GeSSe, 2D form, in-plane strain: +3%, biaxial by DFT-PBE (remark: doubtful) → ionization potential 6.41 eV
Ba2ZrTiO6 [Fm-3m, #225] by SevenNet-0+D3(BJ) (machine-learned potential) → V/N 13.9 Å^3/atom
CuInO2 [P3m1] by DFT-PBEsol → V/N 13.6 Å^3/atom; vs measured: CuInO2 (R-3m): volume 13.60 Å³/atom (diffraction)
LaYO3 (lanthanum yttrium oxide) [P-3m1, #164], ε_biax = -0.5% in the (10-10) plane by MACE-MPA-0 (machine-learned potential) → V/N 15.2 Å^3/atom
proustite (silver thioarsenite) by DFT (r2SCAN) → a 10.71 Å, c 9.152 Å, crystallographic density Dx 5.416 g/cc, average nearest-neighbour interatomic distance 2.349 Å, shortest Ag nearest-neighbour distance 2.434 Å, first-shell Ag bond distance (max.) 2.442 Å; vs measured: a = 10.816, c = 8.695 Å (proustite), density 5.57 g/cm³ (proustite, pure)
Pt [Fm-3m] by MACE-MPA-0 (machine-learned potential) → shear modulus (VRH average) 49.09 GPa, polycrystalline Young's modulus (Hill) 138.2 GPa, single-crystal elastic constant C11 292.8 GPa, single-crystal elastic constant C12 228.8 GPa, single-crystal elastic constant C44 65.45 GPa; vs measured: shear modulus 61 GPa (fcc, commercial purity), Young's modulus 172 GPa (fcc), C11 358 GPa (fcc), C12 251 GPa (cubic, single crystal, 298 K), C44 73.4 GPa (single crystal, 300 K, inelastic X-ray scattering)
AgP2BiTe6, 2D form by HSE06+D3(BJ) → calculated min. direct gap 1.379 eV
La2Sn [P63/mmc, #194], constrained to the La2Pb lattice by DFT-PBE → minimum optical phonon frequency ω_min at the Γ point (imaginary modes negative) 39.64 cm⁻¹
Ti2Cl3I3 [Pm, #6] by PBE+D3(BJ) → a 6.343 Å, unit-cell parameter b 5.933 Å, c 6.985 Å, crystallographic density Dx 4.105 g/cc, average nearest-neighbour interatomic distance 2.539 Å, lattice angle β of the conventional cell 116.2 degrees
TlGaSSe [P-6m2, #187] by rVV10 → a 3.926 Å, c 16.27 Å, crystallographic density Dx 5.886 g/cc, average nearest-neighbour interatomic distance 2.590 Å, shortest Ga nearest-neighbour distance 2.459 Å, first-shell Ga bond distance (max.) 2.496 Å
GaAlP2 [P-4m2], -2.4% biaxial strain in the (100) plane, other dimensions held by DFT (LDA) → me* 0.32 mₑ
Au3Sn [Fm-3m, #225] by DFT (r2SCAN) (remark: doubtful) → average Fermi velocity 11.49 10⁵ m/s
Mn9InGa2 [P-62m, #189], +2% (0001) biaxial strain, out-of-plane dimension fixed by PET-OMat-S (machine-learned potential) → energy relative to the unstrained structure 3.463 meV per atom, avg. in-plane stress (+ = tension) 1.626 GPa
L12 Pt3Fe [Pm-3m, #221] by DFT-PBE (remark: not the ground state) → K0 224 GPa
SrFCl [P4/nmm, #129], constrained to the BaFCl lattice by HSE06@PBE → calculated E_gap 6.36 eV
Ba3HfNb2O9 [P4/mmm, #123] by SCAN (remark: doubtful: it includes the strain energy of another functional's geometry) → formation enthalpy -3.32 eV per atom
NbCrCN [P3m1], on the lattice of NbMoCN by DFT-PBE (remark: doubtful) → N(E) within ~0.2 eV of EF 0.523 states/eV per atom, average Fermi velocity 2.226 10⁵ m/s
Sc4InBN6 [Cm] by DFT-PBEsol → me* 0.64 mₑ
GeSi2N4 [Imma, #74], shear strain of +1.12% between the [010] and [001] directions by HSE06@PBE → calculated E_gap 3.15 eV
Li2MgSb [P63/mmc, #194] by DFT-PBEsol → formation enthalpy -0.35 eV per atom
Ge5Si9 [C2, #5], ε_biax = +0.8% in the (001) plane by MACE-MPA-0 (machine-learned potential) → V/N 21.6 Å^3/atom
Cd2ZnTe3 [Imm2] by DFT (r2SCAN) → calculated E_gap 1.31 eV
Al3P2As [P3m1, #156], +1% uniaxial strain parallel to [0001] by DFT-PBE → ε(0) 10.9
In2GaAl2P5 [Cm, #8] by AM05 → calculated min. direct gap 1.614 eV